Calculated properties

formula	symmetry	system	functional	remark	mean atomic volume [Å³ per atom]	experiment
rutile-type PdF2	-	-	r2SCAN	doubtful: a missing or small moment may come from starting with too little spin, or none	13.5	volume = 13.87 Å³/atom (diffraction)
GaAlPd2Mg6	Pmm2	-	HSE06	-	19.2	-
3R-Lu2CCl2	-	2 GPa	PET-MAD-S 1.6+D3(BJ) (machine-learned potential)	-	19.1	-
C5FeO5	C2/c	6 GPa	rVV10	-	12.1	C5FeO5 (C2/c) at ambient pressure: volume = 16.01 Å³/atom (diffraction)
LiAgCrO4	I-4	-	r2SCAN	-	14.5	-
VTaO5	Pmc21	+1.5% (001) biaxial strain	PET-OMAD-S+D3(BJ) (machine-learned potential)	-	15.2	unstrained VTaO5 (Pnma): volume = 16.19 Å³/atom (diffraction)
CuAu3	I4/mmm	-	rMS-RPBEl	-	15.9	CuAu3 (Pm-3m): volume = 17.07 Å³/atom (diffraction)
Zn3Ga2RuSc3	P-62m	-	r2SCAN+SOC	-	17.3	-
Bi2Ba	Cmcm	-	r2SCAN	-	37.8	-
Ag2Sr2SeTeF2	Cmm2	-	PBEsol	-	20.6	-
Mn5FeCo6	Cmmm	-	MEAM (force field)	-	11.4	-
AlZn3ScO6	R3m	-	MACE-MPA-0 (machine-learned potential)	-	11.6	-
Co4AsP3S4	Cm	-	r2SCAN	-	13.7	-
Sn2PtTiS8	P2/m	-	rev-vdW-DF2	-	21.2	-
double perovskite CoFeLa2O6	R-3	-	PBEsol	-	11.1	-
Al3Rh3Co2	P4/mmm	-	PET-OMat-S (machine-learned potential)	-	13.0	-
cubic SrVO3	Pm-3m	-	r2SCAN+rVV10	-	11.1	volume = 11.35 Å³/atom (diffraction)
In6GaP2Sb5	R3m	at 6 GPa	PET-OMat-S (machine-learned potential)	-	29.2	-
Ir8Te5S7	P1	+2.4% (001) biaxial strain	LAK	-	20.3	-
Sc2LaSi4	Immm	-1% (001) biaxial strain	PBEsol	-	18.8	-
C16H4Cl4N4	P-1	+1% biaxial strain in the (010) plane	PET-OMAD-S+D3(BJ) (machine-learned potential)	doubtful: it relaxed to a cell whose proportions differ from the given one's by over 8%	12.3	unstrained C16H4Cl4N4 (P-1): volume = 12.89 Å³/atom (296 K, diffraction)
YB6	Pm-3m	-	rVV10	-	9.8	-
Ru3MnGe4	R3	-	PBEsol	-	13.8	-
Ag3KRb2Sb2	R-3m	-1% (10-10) biaxial strain	PBEsol	-	31.7	-
CsCl-type CoSi	Pm-3m	-0.8% uniaxial strain along [001]	N12	-	10.8	-
K2Sb2SSe3	P1	4 GPa	HSE06	-	27.1	-
Ba2PdAu3Ga4	P-4m2	-	r2SCAN	-	22.4	-
HgCuAgGeS4	I-4	-1% [100] uniaxial strain	r2SCAN	-	21.4	-
ZrAl2PbO6	R32	-	PBEsol	-	10.4	-
Pt3SnS8	C2/m	-2.4% (100) biaxial strain	rev-vdW-DF2	-	19.5	-
Al4NP2Sb	Pmm2	-	r2SCAN	-	19.1	-
Xe	Im-3m	3 GPa	HSE06+D3	-	46.1	-